Computed values

[HSE] Ge1 Si1 Ta2 (Cmmm) (remark: doubtful: it includes the strain energy of another functional's geometry): ΔEf = -0.21 eV/atom
[HSE] Ba1 Br1 Cl1 H1 (Pm), at 4 GPa: computed band-gap energy = 6.43 eV
[GW (G0W0@HSE06)] Ba1 Mo1 Se4 (I41/a): computed smallest valence-to-conduction band gap at the same k-point = 1.855 eV
[SCAN] Al2 Zr1 (P6/mmm), -4.5% uniaxial strain along [1-100] (remark: doubtful): strain-induced change in total energy = 24.04 meV/atom
[HSE] Ag1 Al4 Mg1 (C2/m), +2.4% biaxial strain in the (001) plane, other dimensions held: density of states within about 0.2 eV of the Fermi energy = 0.289 states/eV per atom, strain-induced change in total energy = 9.051 meV/atom, average in-plane stress (tensile positive) = 3.154 GPa
[r²SCAN] Cd1 Mg1 S2 (P-4m2), -2.4% biaxial strain in the (001) plane: a = 3.988 angstrom, lattice parameter c = 5.936 angstrom, crystal density = 3.532 g/cc, ⟨dNN⟩ = 2.462 angstrom, shortest Mg–neighbor distance in the first coordination shell = 2.438 angstrom, longest Mg bond length in the first coordination shell = 2.438 angstrom
[MACE-MPA-0 (machine-learned potential)] GaAl3P3Sb (P3m1) (remark: without LO-TO splitting): highest-frequency Γ mode without LO–TO splitting = 438 1/cm
[GGA-PBEsol] w-AlN, -1.2% biaxial strain in the (10-10) plane (remark: without LO-TO splitting): highest-frequency Γ mode without LO–TO splitting = 729 1/cm [experimental value: AlN (F-43m): highest zone-centre phonon = 646 cm⁻¹ (film, infrared spectroscopic ellipsometry)]
[GGA-PBEsol] Cu1 O4 V2 (Fd-3m) (remark: not the ground state): density of states within about 0.4 eV of the Fermi energy = 0.758 states/eV per atom, spin polarisation of the electronic states near the Fermi level = 62.12 %, G_Hill = 36.23 GPa, modulus of elasticity (Hill average) = 101.5 GPa, c11 = 220.4 GPa, c12 = 145.0 GPa
[HISS] Rb2NbSeI2Br3 (Fmm2) (remark: without LO-TO splitting): highest-frequency Γ mode without LO–TO splitting = 369 1/cm
[PET-OMat-S (machine-learned potential)] Cu1 Ni2 Sn1 (I4/mmm): c44 = 78.97 GPa, Poisson's ratio from the Hill-averaged bulk and shear moduli = 0.361, polycrystalline longitudinal sound velocity = 4.740 km/s, polycrystalline transverse sound velocity = 2.212 km/s, Debye temperature derived from elastic moduli = 313.1 K
[GGA-PBEsol] Mg1 O6 W1 Zn2 (R3): wavenumber of the lowest-lying optical phonon at the Brillouin zone centre (negative if imaginary) = 65.40 1/cm
[PET-OMat-S (machine-learned potential)] Mg1 Sr4 Te5 (I4/mmm): G_Hill = 20.38 GPa, modulus of elasticity (Hill average) = 50.75 GPa, c11 = 57.66 GPa, c12 = 27.16 GPa, c13 = 13.65 GPa, c33 = 74.49 GPa
[evGW0@r²SCAN] Ag2 Cd1 S1 Sn1 Te3 (Cm): computed smallest valence-to-conduction band gap at the same k-point = 0.486 eV
[r²SCAN] Al4 As4 Ga1 In1 P2 (Cm), +1% biaxial strain in the (100) plane: longest In bond length in the first coordination shell = 2.627 angstrom, perpendicular strain ε⊥ along the (100) normal = -0.491 %
[AFQMC] As1 Li1 O4 Zn1 (I-4): cohesive energy per atom = 4.243 eV/atom
[PET-OMat-S+D3(BJ) (machine-learned potential)] Cd1 I6 Sr2 (P-31m): G_Hill = 6.10 GPa, modulus of elasticity (Hill average) = 15.76 GPa, c11 = 27.41 GPa, c12 = 8.48 GPa, c13 = 7.12 GPa, c33 = 16.48 GPa
[r²SCAN-L] Ag1 Cu1 Ge1 Hg1 S3 Te1 (P1): ΔEf = -0.25 eV/atom
[LAK] Nb3V2Cr (Cmmm), +2.4% biaxial strain in the (001) plane: computed band-gap energy = 0.00 eV
[GGA-PBEsol] Al4 As4 Cd1 S1 (R3m), +0.5% biaxial strain in the (10-10) plane: static εr = 11.4
[BEEF-vdW] Cl2 Rb1 (C2/m), on the lattice of CsCl2: wavenumber of the lowest-lying optical phonon at the Brillouin zone centre (negative if imaginary) = 24.89 1/cm
[r²SCAN] Ba1 Cd1 O1 Po1 (P63mc), +2.25% biaxial strain in the (10-10) plane: lattice parameter c = 13.80 angstrom, crystal density = 6.473 g/cc, ⟨dNN⟩ = 2.456 angstrom, shortest Ba–neighbor distance in the first coordination shell = 2.636 angstrom, longest Ba bond length in the first coordination shell = 2.682 angstrom, perpendicular strain ε⊥ along the (10-10) normal = -1.867 %
[PET-OMat-S (machine-learned potential)] β-Ga2Se3 (Cc), +1.5% biaxial strain in the (010) plane: cell volume per atom = 26.8 Å^3/atom [experimental value: unstrained Ga2Se3 (Cc): volume = 24.56 Å³/atom (diffraction)]
[r²SCAN+D3(BJ)-ATM+SOC] Ag2 Br3 Cs1 (Immm): computed band-gap energy = 1.90 eV